DFT results

PET-OMat-S (machine-learned potential) gives PbCrF6 (R-3, #148) (remark: without LO-TO splitting) a maximum zone-center phonon frequency (no LO-TO splitting) of 594 cm-1.

HSE06 gives K2NiF4-type dicalcium germanate (I4/mmm, #139) ((001) in-plane biaxial strain of +0.75%) a unit cell dimension a of 3.762 Å, a c of 11.66 Å, a ρ of 4.363 g/cm³, a mean nearest-neighbor separation of 1.987 Å, a shortest center-to-vertex distance in the Ge coordination polyhedron of 1.876 Å and a longest Ge bond length in the first coordination shell of 1.881 Å. In the lab, unstrained Ca2GeO4 (K2NiF4 type, I4/mmm) shows a = 3.7, c = 11.88 Å (298 K, X-ray powder diffraction) and a density of 4.42 g/cm³ (298 K, X-ray density, X-ray powder diffraction).

LDA gives Sc4BiSe3 (P2/c) (remark: doubtful: it includes the strain energy of another functional's geometry) an energy relative to the I4/mmm ordering of -26.41 meV atom⁻¹.

BEEF-vdW predicts that Au6ZnGa (Cmmm) has a density of states within about 0.2 eV of the Fermi energy of 0.310 states/eV per atom.

MACE-MPA-0+D3(BJ) (machine-learned potential) gives LiH3NBr (P21, #4) (remark: without LO-TO splitting) a maximum zone-center phonon frequency (no LO-TO splitting) of 3495 cm-1.

SevenNet-l3i5 (machine-learned potential) gives Ti2Co3Ag2 (R3m, #160) a ΔEf of 0.1 eV per atom.

PET-OMat-S (machine-learned potential) gives Sc2PBi (P63/mmc) a polycrystalline shear modulus in the Voigt-Reuss-Hill approximation of 30.50 GPa, an E_VRH of 80.33 GPa, a c11 of 96.68 GPa, a c12 of 62.54 GPa, a c13 of 52.92 GPa and a c33 of 131.2 GPa.

r2SCAN gives Mg4Ag3Ge (R-3m, #166) a ΔEf of -0.2 eV per atom.

PET-OMat-S (machine-learned potential) predicts that tetragonal lanthanum oxide fluoride has a cell volume per atom of 16 Å³/atom. As measured, it has a volume of 16.32 Å³/atom (diffraction).

SCAN predicts that Cr3Al4 (I4/mmm, #139) ((001) in-plane biaxial strain of -2.4%) has a cell volume per atom of 13 Å³/atom.

HISS gives C5H4N2O2 (P21/m, #11) (remark: doubtful) a direction-averaged hole mass mh (harmonic mean) of 7.333 m_e.

r2SCAN predicts that Li3MoO3Cl3 (R3) has a cell volume per atom of 15 Å³/atom.